At the DFT (PBEsol) level, the (110) surface of MnFePdSi in F-43m (4.1 Å film) shows a net moment of 1.28 μB per atom.
At the DFT (PBE) level, the (11-20) facet of trigonal FeCoNi in P3m1 (film 8.0 angstroms in thickness) shows a net moment of 1.70 μB per atom.
At the PW91 level, CoCu3 in Pm-3m shows a net moment of 0.30 μB per atom.
According to DFT (PBEsol), a film with its surfaces parallel to the (010) planes of FeSb<sub>2</sub> (roughly 13 Å in thickness, outermost Sb sites occupied by Sn) (remark: doubtful) has a net moment of 0.15 μB per atom.
According to rVV10, the (100) surface of Cu2Sb-type MnAlGe in P4/nmm (7.7 Å film) has a net moment of 0.71 μB per atom.
Experimentally, Fe (Im-3m) has a saturation moment per atom of 2.22 μB (magnetization). According to WC, bcc Fe in Im-3m has a net moment of 2.09 μB per atom.
At the DFT (PBE) level, monoclinic RuCoSi<sub>2</sub> in P2<sub>1</sub> shows a net moment of 0.22 μB per atom.
According to HSE03, monoclinic Ti<sub>3</sub>VO<sub>8</sub> in Cm has a net moment of 0.08 μB per atom.
At the DFT-LDA level, a film with its surfaces parallel to the (11-20) planes of CoAg (roughly 8 Å in thickness, a {110} face of the cubic parent, outermost silver substituted with palladium) shows a net moment of 0.95 μB per atom.
At the DFT-LDA level, tetragonal MnCrFe<sub>8</sub>B<sub>4</sub>Si<sub>2</sub> in I4/m shows a net moment of 0.67 μB per atom.
At the DFT (PBEsol) level, the (110) facet of tetragonal IrMn in P4/mmm (film 3.7 angstroms in thickness) (remark: doubtful) shows a net moment of 1.64 μB per atom.
At the r2SCAN meta-GGA level, the (001) facet of tetragonal Fe<sub>2</sub>As in P4/nmm (film 11.6 angstroms in thickness) shows a net moment of 1.68 μB per atom.
Experimentally, CoNi (alloy, Fm-3m) has a saturation moment per atom of 1.235 μB (magnetic induction). At the rev-vdW-DF2 level, CoNi in Fd-3m shows a net moment of 1.11 μB per atom.
According to DFT-LDA, the (11-20) facet of rhombohedral CoPd in R-3m (film 9.2 angstroms in thickness) has a net moment of 1.06 μB per atom.
According to optB88-vdW, the (100) facet of orthorhombic CoNiCu in Imm2 (film 4.9 angstroms in thickness) has a net moment of 0.78 μB per atom.
According to r2SCAN meta-GGA, the (11-20) facet of rhombohedral FePd in R-3m (film 8.1 angstroms in thickness) has a net moment of 1.73 μB per atom.
At the DFT-LDA level, the (100) facet of rutile VO<sub>2</sub> in P4<sub>2</sub>/mnm (film 4.5 angstroms in thickness) shows a net moment of 0.33 μB per atom.
Experimentally, Fe2O3 (γ) has a saturation moment per atom of 0.46 μB (0 K). At the r²SCAN+rVV10 level, Fe2O3 in R-3c shows a net moment of 1.33 μB per atom.
At the DFT (PBE) level, the (111) facet of cubic Co<sub>3</sub>Au in Pm-3m (film 6.3 angstroms in thickness) shows a net moment of 1.32 μB per atom.
At the r2SCAN meta-GGA level, a 2D sheet of Cr<sub>4</sub>O<sub>4</sub>Br<sub>3</sub>Cl shows a net moment of 1.00 μB per atom.
At the DFT (PBE) level, the (10-10) facet of rhombohedral PdNi in R-3m (film 5.4 angstroms in thickness) shows a net moment of 0.56 μB per atom.
At the PBEsol+U level, a (11-20) film of NaCrSe2 (about 8 Å thick (on the ordered crystal's own axes), with Ag for the outermost Na) shows a net moment of 0.75 μB per atom.
At the DFT (PBEsol) level, the (001) surface of FeB in Pnma (5.9 Å film) shows a net moment of 0.86 μB per atom.
At the DFT (PBE) level, a film with its surfaces parallel to the (010) planes of ordered Mg<sub>0.25</sub>Zn<sub>0.75</sub>O (approximately 8 Å in thickness, {110}-oriented in the parent tetragonal frame, copper in place of the outermost zinc) (remark: doubtful) shows a net moment of 0.05 μB per atom.